DFT results

EV93 predicts that Pb3In4O9 (space group R32) has a calculated smallest valence-to-conduction band gap at the same k-point of 2.407 eV.
r²SCAN predicts that Pb3GeTeSSe2 (space group C2/m) (cell parameters taken from Pb3SnTeSSe2) has a calculated smallest valence-to-conduction band gap at the same k-point of 0.730 eV.
r²SCAN predicts that Cu4In4Se7S (space group Imm2) (remark: doubtful: the gap is so narrow that the bands may be crossed or inverted) has a calculated smallest valence-to-conduction band gap at the same k-point of 0.042 eV.
HSE06 predicts that CdPbSSe (space group R3m) (cell parameters taken from MgPbSSe) has a calculated smallest valence-to-conduction band gap at the same k-point of 1.619 eV.
DD-r2SCANH gives C5H9NO6S (space group P-1) (-1.5% axial strain in the [001] direction) a calculated smallest valence-to-conduction band gap at the same k-point of 6.854 eV.
M05 predicts that KCaSbBr2Cl4 (space group C2) has a calculated smallest valence-to-conduction band gap at the same k-point of 5.136 eV.
HSE06 predicts that SrNbNO2 (space group Ima2) (at 10 GPa) has a calculated smallest valence-to-conduction band gap at the same k-point of 2.394 eV. Measurements on SrNbNO2 (alloy, I4/mcm) at ambient pressure find a band gap of 1.9 eV (optical absorption edge).
r2SCANh predicts that CaBi2ZrO6 (space group R3) has a calculated smallest valence-to-conduction band gap at the same k-point of 4.428 eV.
RS-DDH predicts that C34H16 (space group P21/c) has a calculated smallest valence-to-conduction band gap at the same k-point of 2.753 eV.
HSE06+D3(BJ) predicts that C5H5NTe3 (space group P-1) (external pressure of 1.5 GPa) has a calculated smallest valence-to-conduction band gap at the same k-point of 0.788 eV.
LAK gives Si6CSn4Ge (space group P1) a calculated smallest valence-to-conduction band gap at the same k-point of 0.375 eV.
TASK gives Cs2NaYbCl6 (space group Fm-3m) (-1.2% biaxial strain in the (001) plane) (remark: 4f levels left out) a calculated smallest valence-to-conduction band gap at the same k-point of 7.244 eV.
HSE06+D3 gives CF5NS2 (space group P-1) ((100) plane strained biaxially by +1%) a calculated smallest valence-to-conduction band gap at the same k-point of 4.834 eV.
HSE06 predicts that Sr3GeH2 (space group Cmcm) (cell parameters taken from Sr3PbH2) has a calculated smallest valence-to-conduction band gap at the same k-point of 0.523 eV.
HSE06+D3(BJ) predicts that ordered GeS0.5Se1.5 (space group Cm) has a calculated smallest valence-to-conduction band gap at the same k-point of 2.267 eV.
PBEsol predicts that ZrO2 (space group Pca21) has a calculated smallest valence-to-conduction band gap at the same k-point of 3.956 eV. As measured, ZrO2 (monoclinic, P21/c) has a smallest direct gap of 5.3 eV (electron energy loss spectroscopy).
BLYP predicts that Na2SrO2 (space group P-3m1) has a calculated smallest valence-to-conduction band gap at the same k-point of 2.642 eV.
r²SCAN predicts that Mg2NaAlSe4 (space group I-42m) has a calculated smallest valence-to-conduction band gap at the same k-point of 3.239 eV.
rMGGAC predicts that SbGaO2Se (space group P4mm) (remark: doubtful: the run may have ended in a false, metastable or unconverged electronic or spin state) has a calculated smallest valence-to-conduction band gap at the same k-point of 2.499 eV.
SCAN0 predicts that MgIn2SnO6 (space group P-3m1) has a calculated smallest valence-to-conduction band gap at the same k-point of 2.456 eV and a median ħω of optical transitions of 10.23 eV.
WC gives ZnSb2SeSCl2 (space group Cm) (on the lattice of HgSb2SeSCl2) a calculated smallest valence-to-conduction band gap at the same k-point of 0.787 eV.
HSE06@PBE predicts that MgPbSSe (space group R3m) (uniaxial strain ∥ [0001]: +2.4%, transverse dimensions constant) has a calculated smallest valence-to-conduction band gap at the same k-point of 1.807 eV.
r2SCAN0 predicts that calcium metavanadate (CaV2O6) (space group P-31m) has a calculated smallest valence-to-conduction band gap at the same k-point of 4.165 eV.
evGW0@r2SCAN gives C9H11NO3 (space group P1) (external pressure of 1 GPa) a calculated smallest valence-to-conduction band gap at the same k-point of 6.077 eV.